Within PET-MAD, the (110) facet of orthorhombic ordered ScHf0.5Ti0.5Ir2 (space group No. 71) is found to have a machine learning force field (MLFF) energy of nondissociative CO adsorption at MLFF-relaxed geometries of -1.82 eV.
tetragonal BaPtSb (space group No. 109) was studied in r2SCAN meta-GGA, where its rigidity modulus equals 28 GPa and its E equals 74 GPa.
Within r2SCAN meta-GGA, the (210) facet of tetragonal Zr2MnGe2 (space group No. 127) is found to have a work function of 3.64 eV.
orthorhombic Zr3AlGe2Si3 (space group No. 43) was studied in r2SCAN meta-GGA, where its formation enthalpy equals -0.48 eV per atom.
Within r2SCAN meta-GGA, Ta49Si23 (space group P422) is found to have a ρ of 13.58 g cm⁻³, a formation energy with respect to competing phases of 34 meV per atom, an energy of cohesion of 7.46 eV per atom and a N(E_F) of 0.58 per eV per atom.
hexagonal Cu2PtRe3N6 (space group No. 189) was studied in r2SCAN meta-GGA, where its formation enthalpy equals -0.15 eV per atom.
Within DFT (PBEsol), tetragonal AcCuSb2 (space group No. 139) is found to have a V/N of 25.8 Å^3/atom.
monoclinic Sr7Pb2Ta2N6 (space group No. 5) was studied in r2SCAN meta-GGA, where its magnetic moment per atom equals 0.00 μ_B/atom.
Within r2SCAN meta-GGA, the (111) facet of tetragonal iron rhodium (space group No. 129) is found to have a surface energy of 2.32 J m⁻².
Within a learned potential, on slabs that it relaxed and DFT didn't, MgSi30As34 (space group C2/m) is found to have a weighted surface energy ⟨γ⟩ from the Wulff construction (slabs optimised with an ML potential, not with DFT) of 0.41 J m⁻², an area fraction of the dominant facet family in the Wulff shape (MLIP-relaxed slabs, no DFT relaxation) of 34 %, a Wulff shape flatness (MLIP-relaxed slabs, no DFT relaxation) of 1.82, an equilibrium crystal shape (ECS) elongation from MLFF-relaxed slabs without DFT relaxation of 2.55 and a sphericity of the equilibrium crystal shape from slabs relaxed with a machine-learning potential rather than DFT of 0.69.
Within r²SCAN+U ΔSCF, rhombohedral LaYI2Cl4 (space group No. 155) (site: La1) is found to have a ΔE_Stokes(Ce³⁺) of 0.47 eV.
Experimentally, BeGeN2 (Pmc21) has a band gap of 4.9 eV (powder, diffuse reflectance). Within r2SCAN meta-GGA, chalcopyrite BeGeN2 is found to have a calculated bandgap energy of 3.79 eV.
Within r²SCAN+U, orthorhombic copper germanate (space group No. 51) is found to have a rigidity modulus of 30 GPa and an E of 76 GPa.
Within band alignment in G0W0 (on r²SCAN's bands), the (0001) facet of beta-hafnium nitride bromide is found to have an ionization energy (G0W0) of 7.22 eV and a G0W0 electron affinity of 4.07 eV.
monoclinic TlScSiSeS3 (space group No. 4) was studied in HSE06 hybrid DFT, where its calculated direct gap E_g^dir equals 3.05 eV and its calculated band gap with SOC equals 2.80 eV.
Within r²SCAN+U, cubic Lu2Ni2O7 (space group No. 227) is found to have a formation enthalpy of -2.22 eV per atom.
A H interstitial defect (H_i) in tetragonal CoPd2 (space group No. 129) was studied in r2SCAN meta-GGA (remark: in a cell of 24 atoms), where its binding energy E_b of one inserted H atom equals 0.18 eV and its effective volume of one added hydrogen atom equals 3.3 Å^3.
tetragonal K2Zn13S14 (space group No. 115) was studied in r2SCAN meta-GGA, where its bulk modulus K equals 63 GPa.
Y12O12(CN2)4TeSe (space group P2/m) was studied in r2SCAN meta-GGA, where its formation enthalpy equals -2.62 eV per atom.
A Pb atom occupying a Bi lattice site (Pb_Bi) in trigonal Bi2MgCdZnBr12 (space group No. 149) was studied in the study of a defect (r²SCAN+rVV10, against HSE06's band edges, with one trapped carrier's self-interaction removed), where its energy of formation of the defect with the Fermi energy at the gap centre, in the growth limit that favours it equals 0.81 eV.
Li3La4CuO4Te4 (space group P-42m) was studied in r2SCAN meta-GGA, where its V/N equals 21.3 Å^3/atom.
The (113) facet of orthorhombic ZrNb7In20 (space group No. 25) (slab: large) was studied in r2SCAN meta-GGA, where its r²SCAN adsorption energy of H equals -0.30 eV, its r²SCAN adsorption energy of N equals -1.02 eV and its r2SCAN-calculated ΔΔE_ads(H − N) equals 0.71 eV.
The (110) facet of cubic Rh2Pd6ZnIn7 (space group No. 227) was studied in RPBE, where its adsorption energy of atomic hydrogen at the GGA-RPBE level equals -0.16 eV.
monoclinic terbium disulfide (space group No. 14) was studied in HSE06 hybrid DFT, where its formation enthalpy equals -1.93 eV per atom.